Simulation summary

Task: estimate the r2SCAN+D4 result for the rubidium gold silver telluride Rb$_{2}$AuAgTe$_{2}$ in C2/m.
Answer: computed electronic band gap 1.78 eV

Q: What does DD-RSH-CAM give for SrThBr6 in C2/m (on the lattice of CaThBr6)?
A: The computed electronic band gap is 6.25 eV.

Q: What does evGW0@r2SCAN give for SrTiSi$_{2}$O$_{7}$ in Cmcm (uniaxial [001] strain of +0.75%)?
A: The computed electronic band gap is 7.59 eV.

Task: estimate the M06-SX result for CsY2TlSe4 in P-6m2.
Answer: computed electronic band gap 2.49 eV

Q: What does HSE06 give for SiO$_{2}$ in C222$_{1}$?
A: The computed electronic band gap is 7.51 eV.
As measured, SiO2 (phase not stated) has a band gap of 9.0 eV (300 K).

Q: What does rev-vdW-DF2 give for PtPd$_{2}$ intermetallic in Cmcm (at the lattice parameters of PtNi$_{2}$)?
A: The computed electronic band gap is 0.00 eV.

Task: estimate the HSE06 result for the yttrium iridium phosphide YIrP$_{2}$ in I$\bar{4}$m2 (at the lattice parameters of YNiP$_{2}$).
Answer: computed electronic band gap 0.00 eV

Task: estimate the r²SCAN result for MoWTi2Si4 in Pmm2.
Answer: computed electronic band gap 0.00 eV

Q: What does HSE06 give for the zinc aluminum boride ZnAlB$_{4}$ in P6/mmm (at the lattice parameters of MgAlB$_{4}$)?
A: The computed electronic band gap is 0.00 eV.

Q: What does HISS give for MgS in Pmmn?
A: The computed electronic band gap is 4.98 eV.

Task: estimate the DD-r2SCANH+SOC result for HgZn4Te5 in R3m (at 0.5 GPa).
Answer: computed electronic band gap 1.18 eV

Q: What does HSE06+D3(BJ) give for tetradymite-type Sb$_{2}$SeTe$_{2}$ (remark: doubtful: the gap is so narrow that the bands may be crossed or inverted)?
A: The computed electronic band gap is 0.06 eV.
Measurements on it find a band gap of 0.34 eV (296 K, optical transmission).

Task: estimate the LDA result for La2TiTe in R-3m (on the lattice of La2IrTe).
Answer: computed electronic band gap 0.00 eV

Q: What does CAM-B3LYP give for Al$_{2}$NP in P3m1?
A: The computed electronic band gap is 3.60 eV.

Q: What does HISS+SOC give for WMo$_{2}$S$_{2}$Se$_{4}$ in Cm (uniaxial [010] strain of +2.4%, laterally clamped)?
A: The computed electronic band gap is 1.29 eV.

Q: What does PBEsol give for LiCu$_{6}$In intermetallic in P$\bar{6}$m2?
A: The computed electronic band gap is 0.00 eV.

Task: estimate the sX-LDA result for TaZnAl in P4/nmm.
Answer: computed electronic band gap 0.00 eV

Q: What does r²SCAN give for the zirconium manganese oxide ZrMn$_{2}$O$_{6}$ in P$\bar{3}$1m (under 2.5 GPa pressure) (remark: not the ground state)?
A: The computed electronic band gap is 2.19 eV.

Q: What does WC give for ScInCdAl intermetallic in Pmmm?
A: The computed electronic band gap is 0.00 eV.

Task: estimate the HSE12s result for TaVGe in P4/nmm.
Answer: computed electronic band gap 0.00 eV

Q: What does HISS give for CaSn$_{2}$ intermetallic in P$\bar{3}$m1 (uniaxial [11$\bar{2}$0] strain of +1.5%)?
A: The computed electronic band gap is 0.00 eV.

Task: estimate the HSE06 result for CsCl-type BaTe (biaxially strained by -1.5% in the (001) plane).
Answer: computed electronic band gap 1.38 eV

Q: What does HSE06 give for Cd2Hg3Zn3Se8 in P3m1?
A: The computed electronic band gap is 0.72 eV.

Task: estimate the r²SCAN result for BaRhCl6 in R-3m.
Answer: computed electronic band gap 0.00 eV

Q: What does LDA (VWN) give for Ti2WNi in Fm-3m (+1.5% uniaxial strain along [001])?
A: The computed electronic band gap is 0.00 eV.

Q: What does AM05 give for Ti4RuPd in P4/mmm?
A: The computed electronic band gap is 0.00 eV.

Task: estimate the vdW-DF2 result for YAgS2 in P212121 (on the lattice of YAgSe2) (remark: doubtful).
Answer: computed electronic band gap 2.19 eV

Task: estimate the PBEsol result for the barium oxide BaO$_{3}$ in Aea2 (under 7.5 GPa pressure).
Answer: computed electronic band gap 2.77 eV

Task: estimate the HSEsol result for YAu2Ga3 in P6/mmm.
Answer: computed electronic band gap 0.00 eV

Q: What does SOGGA11-X give for the manganese mercury chloride MnHgCl$_{2}$ in C2/m?
A: The computed electronic band gap is 3.46 eV.

Q: What does TM give for Ta2NbAsP2 in Amm2 (-2% uniaxial strain along [001])?
A: The computed electronic band gap is 0.00 eV.

Task: estimate the HSE06 result for the scandium bismuth sulfide ScBiS$_{3}$ in R3c.
Answer: computed electronic band gap 2.45 eV